First-principles data

With MS1, we obtain for La2Si2O7 (C2/m) a cell volume per atom of 14.8 Å3/atom. In experiments on La2Si2O7 (P-1), the volume is 13.17 Å³/atom (diffraction).

With PBEsol, we obtain for Ca3 Ni2 Sr2 (C2/m) a cell volume per atom of 29.8 Å3/atom.

Calculations on Co1 Ni8 Pt2 (C2/m) (-1% biaxial strain in the (010) plane) with PET-OMat-S (machine-learned potential) yield a cell volume per atom of 11.7 Å3/atom.

With EAM (force field), we obtain for L10 TiAl (+0.75% uniaxial strain along [110]) a cell volume per atom of 17.4 Å3/atom.

With HISS, we obtain for Ni1 Ta5 W4 (P4/mmm) a cell volume per atom of 16.2 Å3/atom.

With PET-OMat-S+D3(BJ) (machine-learned potential), we obtain for Cd1 Mg2 Se4 Sn1 (C2/m) a cell volume per atom of 22.4 Å3/atom.

Calculations on Cu1 Ir3 Si4 Zr2 (P-4m2) (+3% biaxial strain in the (001) plane) with PBEsol yield a cell volume per atom of 15.6 Å3/atom.

Calculations on La6UO12 (R-3) with PBEsol yield a cell volume per atom of 16.2 Å3/atom. When La6UO12 (R-3) is measured, the volume is 16.62 Å³/atom (diffraction).

With PET-MAD-S 1.6 (machine-learned potential), we obtain for Ag1 O6 Sr2 W1 (C2/m) a cell volume per atom of 13.7 Å3/atom.

Calculations on In1 K1 Se1 (Cmcm) with r²SCAN yield a cell volume per atom of 31.6 Å3/atom.

Calculations on Pd2Cu3 (I4/mmm) with EAM (force field) (remark: doubtful: it relaxed to a cell whose proportions differ from the given one's by over 8%) yield a cell volume per atom of 13.4 Å3/atom.

With PET-OMat-S (machine-learned potential), we obtain for Co4 N12 P6 S1 (I-43m) (remark: not the ground state) a cell volume per atom of 12.0 Å3/atom.

Calculations on TaOBr3 (Aem2) with HSE06+D3 yield a cell volume per atom of 35.9 Å3/atom.

With r²SCAN, we obtain for C1 Ge1 Si1 (Ima2) a cell volume per atom of 13.7 Å3/atom.

Calculations on Pt3Ni3GeSi5 (P4mm) with optB86b-vdW yield a cell volume per atom of 13.6 Å3/atom.

With HSE06, we obtain for Ir7 Ni2 Rh1 (P3m1) (-3% uniaxial strain along [0001]) a cell volume per atom of 13.2 Å3/atom.

Calculations on lime (CaO) (-3.6% biaxial strain in the (110) plane) with rVV10 yield a cell volume per atom of 13.4 Å3/atom. Measurements on unstrained CaO (Fm-3m) find a volume of 13.91 Å³/atom (diffraction).

Calculations on C1 Co2 Mg1 Ru1 (P4/mmm) (+1.5% biaxial strain in the (001) plane) with r²SCAN (remark: doubtful: the run may have ended in a false, metastable or unconverged electronic or spin state) yield a cell volume per atom of 11.9 Å3/atom.

With mBEEF, we obtain for BaSrNiSbO6 (F-43m) a cell volume per atom of 12.6 Å3/atom.

Calculations on Cu2 Ni1 Ti1 (P21/m) with r²SCAN yield a cell volume per atom of 12.4 Å3/atom.

Calculations on Se1 Te5 Y4 (C2/m) (+1.2% biaxial strain in the (010) plane) with HSE06 yield a cell volume per atom of 34.6 Å3/atom.

With r²SCAN, we obtain for Cd8Se5STe2 (F222) a cell volume per atom of 24.1 Å3/atom.

Calculations on Al3 Mg1 Rh4 (Cmmm) with r²SCAN yield a cell volume per atom of 13.5 Å3/atom.

With GAM, we obtain for Cs2InF5 (P4/mmm) (+1.5% biaxial strain in the (001) plane) a cell volume per atom of 25.6 Å3/atom.

Calculations on S2 Se2 Sn1 Ti1 (C2/m) with vdW-DF3-opt2 yield a cell volume per atom of 22.5 Å3/atom.

With SevenNet-l3i5 (machine-learned potential), we obtain for Ni1 O3 Ti1 (R32) (remark: not the ground state) a cell volume per atom of 10.3 Å3/atom. In experiments on Ni1 O3 Ti1 (R-3), the volume is 10.08 Å³/atom (diffraction).

With PBEsol, we obtain for Ba3 O9 Y4 (R3) a cell volume per atom of 16.7 Å3/atom.

With PET-MAD-S 1.6 (machine-learned potential), we obtain for Mg2 Ni3 Si1 (R-3m) (-3% uniaxial strain along [0001]) a cell volume per atom of 12.7 Å3/atom.

With MACE-MPA-0 (machine-learned potential), we obtain for Ba3 Fe1 O9 Sn2 (P-3m1) a cell volume per atom of 14.3 Å3/atom.

With PET-MAD-S 1.6 (machine-learned potential), we obtain for Ga1 Ge1 Nb6 (Pm-3) a cell volume per atom of 17.3 Å3/atom.

Calculations on Ga7 N2 P5 (I-4m2) with GFN1-xTB (tight binding) yield a cell volume per atom of 19.6 Å3/atom.

Calculations on Sc4ZrFe5 (P4/mmm) (at 6 GPa) with CHGNet 0.3.0 (machine-learned potential) yield a cell volume per atom of 14.5 Å3/atom.